Simulation summary

compound  space group  system  method  result  experimental value
Hf$_2$Sn$_2$SeS$_7$  P1, No. 1  -  GGA-PBEsol  a-axis length 5.932 Å; b 6.367 Å; unit-cell edge length c 6.427 Å; ρ 6.146 g/cc; mean NN distance 2.547 Å; min. S–1NN distance 2.505 Å  -
lead sulphite (PbSO$_3$)  P2$_1$/m, No. 11  +1.5% biaxial strain in the (010) plane  GGA-PBEsol  a-axis length 4.542 Å; b 5.263 Å; unit-cell edge length c 6.411 Å; ρ 6.474 g/cc; mean NN distance 1.750 Å; min. O–1NN distance 1.542 Å  PbSO3 (P21/m): a = 4.542, b = 5.333, c = 6.413 Å (single crystal, X-ray diffraction, on the paper's own axes); unstrained PbSO3 (scotlandite, monoclinic, P21/m): density 6.44 g/cm³ (calculated from X-ray cell)
carbon (C)  -  sheet  GGA-PBE  a-axis length 2.465 Å; mean NN distance 1.423 Å; separation of the outermost nuclei along the surface normal 0.000 Å; min. C–1NN distance 1.423 Å; longest center-to-vertex distance in the C coordination polyhedron 1.423 Å  -
Zr3HfO8  Amm2  +0.75% biaxial strain in the (001) plane  GGA-PBEsol  a-axis length 3.606 Å; b 7.211 Å; unit-cell edge length c 10.30 Å; ρ 7.196 g/cc; mean NN distance 2.078 Å; min. O–1NN distance 2.068 Å  -
orthorhombic germanium(II) sulfide  -  -  rev-vdW-DF2  a-axis length 10.56 Å; b 3.685 Å; unit-cell edge length c 4.277 Å; ρ 4.176 g/cc; mean NN distance 2.460 Å; minimum distance from Ge to any other atom 2.460 Å  a = 10.44, b = 3.65, c = 4.3 Å (diffraction, on the paper's own axes), density 4.24 g/cm³ (single crystal, 298 K)
GaAlN2  P3m1  +2% biaxial strain in the (0001) plane  GGA-PBE  a-axis length 3.237 Å; unit-cell edge length c 20.33 Å; ρ 4.490 g/cc; mean NN distance 1.940 Å; min. Al–1NN distance 1.910 Å; longest center-to-vertex distance in the Al coordination polyhedron 1.950 Å  -
Gd$_3$InO$_6$  R$\bar{3}$, No. 148  -  PBE+U  a-axis length 9.751 Å; unit-cell edge length c 11.29 Å  -
Cs$_2$BaPbI$_6$  P4/mmm, No. 123  -  GGA-PBE  a-axis length 6.594 Å; unit-cell edge length c 13.17 Å; ρ 3.977 g/cc; mean NN distance 3.498 Å  -